At the r2SCAN level, cobalt antimonate (P42/mnm) shows a ΔEf of -1.52 eV atom⁻¹.
According to r2SCAN, indium disilicate (C2/m) has a computed Kane energy parameter of the lowest vertical band-to-band transition of 1.10 eV.
At the Ziman's formula (on r2SCAN's electron-phonon coupling, with PBEsol's spin-orbit correction) level, TaNb intermetallic (Cmmm) shows a temperature coefficient of the phonon-limited resistivity at 300 K (r2SCAN, with any spin-orbit correction) of 0.352 % per K.
At the r2SCAN level, CaPdGa intermetallic (Pnma) (spin-orbit: if heavy) shows a ρ(300 K) for 8 nm × 8 nm wire (r2SCAN, SOC-corrected where applicable) of 35.2 μΩ cm.
At the r2SCAN level, a (001)-oriented surface of calcium vanadium nitride (Ca2VN3) (C2/c) shows a surface energy γ of 1.20 J/m^2.
At the r2SCAN+rVV10 level, Rb3TeSe2(21-30) surface (P-62m) (remark: may be polar) shows a surface energy γ of 0.31 J/m^2.
At the r2SCAN level, α-BaCu2S2(001) surface (remark: perhaps lowered by a distortion) shows a surface energy γ of 0.64 J/m^2.
According to Boltzmann equation in r2SCAN+rVV10, CuAu-ordered InAlAs2 has a wave-like tunneling fraction of the lattice thermal conductivity at 300 K from the Boltzmann transport equation with r2SCAN of 0.16 %, a r2SCAN Boltzmann-transport lattice thermal conductivity anisotropy (highest/lowest direction) at 300 K of 1.34, a lattice thermal conductivity along the least conductive direction at 300 K (BTE, r2SCAN) of 20.08 W m⁻¹ K⁻¹, a mean phonon Γ/ω at 300 K (r2SCAN BTE) of 0.47 % and an average lattice thermal conductivity at 300 K from the Boltzmann transport equation with r2SCAN of 24.70 W m⁻¹ K⁻¹.
According to fully quasi-harmonic phonons in HSE06 (with r2SCAN's k-mesh correction), sodium triniobate (P21/c) has a mean linear thermal expansivity at T = 300 K from fully quasi-harmonic HSE06 phonons of 9.4 ×10⁻⁶ K⁻¹.
According to r2SCAN, ScHf5Si4 (P4/m) has a bulk modulus B of 141 GPa.
At the r2SCANh level, zinc beryllium oxide (Zn2BeO3) (Cmc21) shows a ΔEf of -2.09 eV atom⁻¹.
According to r2SCAN+rVV10, NdBr2Cl (Pm) has a V/N of 28.1 Å³ per atom.
At the r2SCANh level, Mg2SeS (R-3m) shows a ΔEf of -1.59 eV atom⁻¹.
At the anisotropic Eliashberg theory in r2SCAN level, Nb4SiC3 (P63/mmc) shows a superconducting transition temperature from anisotropic Eliashberg theory with the r2SCAN functional of 11.0 K.
According to r2SCAN, a (114)-oriented surface of TaNb12Al3 intermetallic (Pmmm) has a surface energy γ of 2.32 J/m^2.
According to HSE06, rhombohedral cadmium titanate has a V/N of 11.8 Å³ per atom. Measurements on it find a volume of 11.85 Å³/atom (diffraction).
According to r2SCAN, Sc2Rh3In intermetallic (P-3m1) has a product λ⟨ω²⟩ of EPC constant and mean square phonon frequency in r2SCAN, with any SOC correction of 31 meV² and a logarithmic average phonon frequency ω_log in r2SCAN, including any spin-orbit correction of 17.2 meV.
According to r2SCAN+U, CuTi2O2(PO4)2 (P21/c) (remark: the magnetic order is undecided) has a net magnetization of 0.07 μB per atom.
At the r2SCAN level, HgMoO4 (C2/c) shows a shear modulus G of 34 GPa and an E of 88 GPa.
According to r2SCAN, Ag5Al6 intermetallic (C2/m) has a V/N of 16.4 Å³ per atom.
At the Meep, on r2SCAN with the gap of HSE06 level, potassium cadmium arsenide (K4CdAs2) (R-3m) shows a WGP ER (λ = 193 nm) of 8.5 dB and a WGP transmittance at 193 nm of 21 %.
At the r2SCAN level, iron nickel arsenide (FeNiAs) (Pm) shows a ΔEf of -0.13 eV atom⁻¹.
According to G0W0@r2SCAN (with r2SCAN's spin-orbit coupling added), ZnAl2GeN4 (I-42m) has a computed spin-orbit-corrected G0W0 minimum direct gap of 4.65 eV and a computed G₀W₀+SOC gap difference Eg(direct) − Eg(fundamental) of 0.02 eV.
At the r2SCAN+rVV10 level, yttrium nickel germanide (YNi2Ge2) (I4/mmm) shows a hyperbolic bandwidth of 0.00 eV, a chroma C* of 2, a CIE 1976 lightness (L*) of 69, a CIELAB a* of 0.00, a colour coordinate b* of -2 and a minimum plasma frequency over polarization directions of 4.49 eV.